First-principles data

At the r2SCAN+rVV10 level, the 121Sb Mössbauer spectrum of Fr3Sb2Cl9 (space group P-3m1) shows an isomer shift against InSb (Sb) of -9.43 mm/s, a quadrupole coupling (Sb) of 2.52 mm/s, a field gradient Vzz (Sb) of -5.74 ×10²¹ V/m² and a field gradient's asymmetry (Sb) of 0.00.

At the DFT-r2SCAN level, KPbO2 (space group P-1) shows an elastic constant (C24) of -2.8 GPa, an elastic constant (C25) of -6.2 GPa, an elastic constant (C26) of -11.6 GPa, an elastic constant (C34) of -3.0 GPa, an elastic constant (C35) of -8.7 GPa and an elastic constant (C36) of -1.5 GPa.

At the r2SCAN+U level, Ba2FeV2O8(OH) (space group P21/m) shows a volume of 14 Å³ per atom. Experimentally, it has a volume of 13.64 Å³/atom (293 K, diffraction).

At the DFT-r2SCAN level, Ca2Cu2SbP (space group P-6m2) shows a shear modulus of 41.8 GPa, a Young's modulus of 104 GPa, a Poisson ratio of 0.24, a density of 4.76 g/cm³, a hydrostatic bulk modulus of 62.5 GPa and a universal anisotropy index of 0.41.

At the r2SCAN+rVV10 level, SrCaCo (space group C2/m) shows a net moment of 0.0 μB per atom.

According to DFT-r2SCAN, HfTiRh$_{2}$ (space group P4/mmm, tetragonal) has a mean Bader basin volume (Hf) of 12.8 Å³, a mean Bader basin volume (Ti) of 10.1 Å³ and a mean Bader basin volume (Rh) of 20.5 Å³.

At the r2SCAN+U level, Y$_{4}$CoCr$_{3}$O$_{12}$ (space group P-1, triclinic) shows a mean Bader basin volume (Y) of 11.8 Å³, a mean Bader basin volume (Co) of 7.3 Å³, a mean Bader basin volume (Cr) of 7.4 Å³ and a mean Bader basin volume (O) of 11.6 Å³.

According to DFT-r2SCAN, RuCuAl$_{2}$ (space group P4/mmm, tetragonal) has an interband ε2 (0.5 eV) of 54, an interband ε2 (0.75 eV) of 25, an interband ε2 (1 eV) of 21, an interband ε2 (1.25 eV) of 17, an interband ε2 (1.5 eV) of 14 and an interband ε2 (2 eV) of 9.7.

According to DFT-r2SCAN, CeVOSe$_{2}$ (space group C2/m, monoclinic) has a nearest neighbours (V–O) of 2.05 Å, a nearest neighbours (Ce–O) of 2.34 Å and a nearest neighbours (V–Se) of 2.56 Å.

At the DFT-r2SCAN level, NaIn2SbO6 (space group R3) shows an electron mass (in the ab plane) of 0.26 m_e and an electron mass (along c) of 0.28 m_e.

According to DFT-r2SCAN, K3MnH6 (space group No. 225) has a net moment of 0.0 μB per atom.

At the DFT-r2SCAN level, Zr2Co3Cu (space group P63/mmc) shows a colour CIELAB (L*) of 83, a colour CIELAB (a*) of 0.00, a colour CIELAB (b*) of 3 and a colour CIELAB (C*) of 3.

At the r2SCAN+U shifted to the HSE06 gap level, double perovskite Y$_{2}$CoRuO$_{6}$ shows a refractive index at 589 nm (along a) of 2.38, a refractive index at 589 nm (along b) of 2.51 and a refractive index at 589 nm (perpendicular to the ab plane) of 2.52.

At the DFT-r2SCAN level, CuAuAl$_{2}$ (space group Pmm2, orthorhombic) shows a field gradient Vzz (Cu) of -1.38 ×10²¹ V/m², a field gradient's asymmetry (Cu) of 0.29, a quadrupole coupling size (Cu) of 7.37 MHz and a highest NQR line (Cu) of 3.73 MHz.

According to DFT-r2SCAN, HfTiAu$_{6}$ (space group Pmm2, orthorhombic) has a resistivity times mean free path along worst axis of 25.0 ×10⁻¹⁶ Ω m² and a spin polarisation of current of -20 %.

At the r2SCAN+rVV10 level, Ge$_{2}$O$_{3}$(SO$_{4}$) (space group Pmn2$_{1}$, orthorhombic) shows a hole mass (along b) of 16 m_e, a hole mass (along c) of 17 m_e and a hole mass (along a) of 45 m_e.